Simulation summary

* Ca2SnO4 (calcium orthostannate) (Pbam, No. 55): PET-MAD-S 1.6 (machine-learned potential) volume 13.0 Å³/atom; vs experiment: volume 13.02 Å³/atom (diffraction)
* gold aluminum indium sulfide Au2AlInS4 (P2221, No. 17): DFT (PBEsol) mean electron effective mass 0.21 m_e
* InN4PZn2 (I-4, No. 82): RS-DDH computed smallest direct gap 3.308 eV
* Al4As4B3P3 (R3m, No. 160), -0.75% [0001] uniaxial strain: MACE-MPA-0 (machine-learned potential) energy relative to the unstrained cell 0.401 meV/atom, uniaxial stress, positive in tension -0.945 GPa
* calcium gold gallium germanide Ca2Au4GaGe3 (P-4m2, No. 115), pressurized to 4 GPa: DFT (PBEsol) volume 19.2 Å³/atom
* K5HBr4 (R-3m): r2SCAN meta-GGA computed smallest direct gap 4.247 eV
* lead molybdenum fluoride PbMoF6 (P312, No. 149), +1.5% [0001] uniaxial strain: HSE06 hybrid DFT lattice constant a 5.454 Å, lattice constant c 5.472 Å, density 4.914 g/cm³, mean distance to the nearest neighbour 2.024 Å, shortest distance from F to its first shell of neighbours 1.959 Å, longest distance from F to its first shell of neighbours 1.959 Å
* Ba2CdCu2Mg4Zn (P4mm, No. 99): DFT (PBEsol) (remark: doubtful) density of states within about 0.4 eV of the Fermi level 0.607 states/eV per atom
* FePt6Ni intermetallic (P4/mmm, No. 123): DFT (PBEsol) net magnetic moment 0.60 μB/atom
* WAl8 intermetallic (I4/mmm, No. 139): r2SCAN meta-GGA density of states within about 0.2 eV of the Fermi level 0.461 states/eV per atom
* NaBr (P63/mmc), at 3 GPa: DFT (PBEsol) hole mass (harmonic mean over directions) 0.918 m_e
* LaZnIn (P63mc): RPA@r²SCAN (remark: doubtful: it includes the strain energy of another functional's geometry) formation energy -0.53 eV/atom
* barium strontium aluminum oxide Ba2SrAlO (P4/mmm, No. 123): WC density of states within about 0.2 eV of the Fermi level 0.750 states/eV per atom
* Al7Sb5As2 (R3m): HSE06 hybrid DFT computed smallest direct gap 1.174 eV
* AsK2O4Y (P2/m, No. 10): DFT (PBEsol) (remark: doubtful) mean electron effective mass 0.54 m_e
* Y3Os2Au (P4/mmm): DFT (PBEsol) bulk modulus 121 GPa